Simulation summary

## NaAg2BiBr3Cl3 (P1)
r²SCAN results
cell length a: 7.004 Å
b: 7.182 Å
cell parameter along the c axis: 7.569 Å
ρ_calc: 4.667 g/cm^3
mean nearest-neighbour (NN) spacing: 2.716 Å
d_min(Ag–first shell): 2.665 Å

## hexagonal ZnSe, +0.5% uniaxial strain along [11-20]
r²SCAN results
cell length a: 3.998 Å
cell parameter along the c axis: 6.566 Å
ρ_calc: 5.256 g/cm^3
mean nearest-neighbour (NN) spacing: 2.453 Å
d_min(Zn–first shell): 2.453 Å
longest Zn bond length in the first coordination shell: 2.458 Å
observed: unstrained ZnSe (P63mc): a = 4.003, c = 6.54 Å (single crystal); unstrained ZnSe (wurtzite, P63mc): density 5.26 g/cm³ (300 K)

## Hg1 Mg1 Te2 (No. 12)
GGA-PBEsol results
remark: doubtful
cell length a: 7.861 Å
cell parameter along the c axis: 7.035 Å

## CF₄ phase II
HSE06+D3 results
remark: doubtful: the pseudopotential, basis or grid may have caused an error
cell length a: 8.517 Å
b: 4.307 Å
cell parameter along the c axis: 8.400 Å
ρ_calc: 2.178 g/cm^3
observed: a = 8.435, b = 4.32, c = 8.48 Å (diffraction, on the paper's own axes)